First-principles data

| Formula | Symmetry | Functional | Remark | Volume [Å³/atom] | measured |
|---|---|---|---|---|---|
| Al3 Co3 Li3 Nb1 Ta2 | Imm2 | PET-OMat-S+D3(BJ) (machine-learned potential) | - | 12.7 | - |
| Mg1 Rh2 Si1 | Fm-3m | MACE-MPA-0 (machine-learned potential) | - | 13.6 | - |
| Mg5Pt3 | I4/mcm | PET-OMat-S (machine-learned potential) | - | 17.8 | - |
| Ag1 Cu2 Pt1 | I4/mmm | PBEsol | - | 13.6 | - |
| In3BP4 | Pmm2 | PET-OMAD-S (machine-learned potential) | - | 21.2 | - |
| Cu5 Ni2 Pt4 W1 | Cm | PBEsol | - | 12.9 | - |
| Ru3Ni2Cu | C2 | r²SCAN | - | 12.3 | - |
| O3 Pb2 | P2_1/c | MACE-MPA-0 (machine-learned potential) | - | 16.4 | volume = 15.28 Å³/atom (diffraction) |
| O2 Zr1 | Pbcn | SevenNet-l3i5 (machine-learned potential) | - | 12.9 | O2 Zr1 (P21/c): volume = 11.72 Å³/atom (diffraction) |
| In1 Na1 Nb1 Rh1 | F-43m | SevenNet-l3i5 (machine-learned potential) | - | 17.6 | - |
| Au1 Cu1 Ni8 | C2/m | PBEsol | doubtful: it relaxed to a cell whose proportions differ from the given one's by over 8% | 11.2 | - |
| SrCoRuGe2 | I-4m2 | PBEsol | - | 17.9 | - |
| Hf2 S3 Se3 Ta1 | R3 | r2SCAN+D3(BJ) | - | 22.5 | - |
| ordered CdPbP0.5As1.5 | C2 | WC | - | 29.2 | - |
| Ba6 Ca1 Mg1 | I4/mmm | PBEsol | - | 51.0 | - |
| Al6 Au1 Sr1 | P4/mmm | LDA | - | 19.7 | - |
| Al4 Cu1 Ni2 | Amm2 | PBEsol | - | 13.1 | - |
| V3CrPt12 | Im-3m | PBEsol | - | 14.4 | - |
| Al1 Ta2 W1 | P4/mmm | r²SCAN | - | 16.8 | - |
| Mo2 Ni11 Pd1 Zn2 | I4/mmm | PBEsol | - | 11.5 | - |
| Ba1 Fe1 P2 Rh1 | I-4m2 | PBEsol | - | 18.3 | - |
| VSnPt2Se8 | C2/m | rVV10 | - | 23.0 | - |
| YAlSi | I41md | PBEsol | - | 19.8 | YAlSi (Cmcm): volume = 19.57 Å³/atom (diffraction) |
| CuAl2-type Ta2Ni | I4/mcm | EAM (force field) | - | 15.4 | volume = 15.69 Å³/atom (diffraction) |